Computed values

Sn<sub>6</sub>Mn<sub>6</sub>Dy in P6/mmm, no. 191 by r2SCAN -> calculated density 7.97 g/cm^3, energy above the convex hull of competing phases 4 meV per atom, DOS at the Fermi level 0.53 per eV per atom
α-AlAsO<sub>4</sub> by HSE06 -> computed electronic band gap 6.3 eV
GaAl4Sb5 in Imm2 by Boltzmann equation in r2SCAN+rVV10 -> ratio of coherence conductivity κ<sub>c</sub> to total lattice thermal conductivity κ<sub>L</sub> at room temperature (BTE with the r2SCAN functional) 0.00 %, lattice thermal conductivity anisotropy ratio κ<sub>max</sub>/κ<sub>min</sub> at room temperature (BTE, r2SCAN) 1.28, κ<sub>lat</sub> along the lowest-conductivity axis (T = 300 K, BTE, r²SCAN) 32.62 W m⁻¹ K⁻¹, mean ratio of phonon line width to phonon frequency at room temperature (DFT-BTE, r2SCAN) 0.30 %, isotropic average of the lattice thermal conductivity tensor at room temperature (Boltzmann transport, r2SCAN meta-GGA) 37.02 W m⁻¹ K⁻¹
C15 Ni<sub>2</sub>Lu by r2SCAN -> rigidity modulus 59 GPa, Young's modulus (Y) 157 GPa
ilmenite-type ZnGeO<sub>3</sub> in R-3, no. 148 by Boltzmann equation in the hybrid HSE06 -> relative weight of the Wigner coherence term in κ<sub>lat</sub> at room temperature (BTE with the HSE06 hybrid functional) 4.25 %, κ<sub>L</sub>,max/κ<sub>L</sub>,min at room temperature (HSE06, BTE) 1.60, smallest principal value of the HSE06 BTE lattice thermal conductivity tensor at room temperature 6.37 W m⁻¹ K⁻¹, average fractional linewidth Γ/ω at room temperature from the HSE06 phonon BTE 1.85 %, HSE06-BTE ⟨κ<sub>l</sub>⟩ at room temperature 8.93 W m⁻¹ K⁻¹, average lattice thermal conductivity at room temperature for a grain size of 20 nm (HSE06) 3.8 W m⁻¹ K⁻¹
trigonal Mg<sub>3</sub>As<sub>2</sub> by r2SCAN -> κ<sub>L</sub> along a at room temperature (BTE, r2SCAN) 1.87 W m⁻¹ K⁻¹, component of the lattice thermal conductivity tensor along b at room temperature (DFT-r2SCAN, BTE) 1.87 W m⁻¹ K⁻¹, κ<sub>L</sub> along c at room temperature (r2SCAN-BTE) 2.12 W m⁻¹ K⁻¹, phonon mean free path at 50% cumulative lattice thermal conductivity at room temperature (BTE, r2SCAN) 8.8 nm, isotope-pure κ<sub>ph</sub> at room temperature, averaged over directions (BTE, r2SCAN) 1.97 W m⁻¹ K⁻¹, four-phonon scattering rate of heat-carrying phonons normalized to their total rate at room temperature (Boltzmann equation, r2SCAN functional) 15.3 %
Au<sub>2</sub>SrGeSe<sub>4</sub> in I222, no. 23 by r2SCAN, without spin-orbit coupling, over all directions -> electron band mass 0.50 m0
Cu<sub>3</sub>GdBa<sub>2</sub>O<sub>6</sub> in P4/mmm, no. 123 by Boltzmann equation in r2SCAN+U -> off-diagonal share of the phonon thermal conductivity at room temperature in an r2SCAN+U BTE calculation 7.32 %, mean relative phonon linewidth at room temperature (r2SCAN+U) 3.2 %
PNF<sub>2</sub> in Cmc2<sub>1</sub>, no. 36 by optB86b-vdW -> atomic volume 14 Å^3/atom [measured: volume 14.20 Å³/atom (diffraction)]
InIrLi<sub>2</sub> in F-43m, no. 216 by r2SCAN -> atomic volume 15 Å^3/atom [measured: InIrLi2 (Fm-3m): volume 17.01 Å³/atom (diffraction)]
Zr5Sn3Se in P63/mcm by r2SCAN, from the optical spectrum -> Drude plasma frequency 2.33 eV
Sr<sub>2</sub>Li<sub>2</sub>Ge<sub>3</sub> in Cmcm, no. 63, wavelength: 633, thickness: 10 by PBEsol -> CIE b* -2, C* value in CIELAB colour space 7, flat-surface absorptance averaged over the solar spectrum 57 %, visible light transmission (VLT) at 10 nm film thickness 30 %, width of the spectral range with hyperbolic behavior 0.00 eV, difference in %R between polarizations (λ = 633 nm) 17 points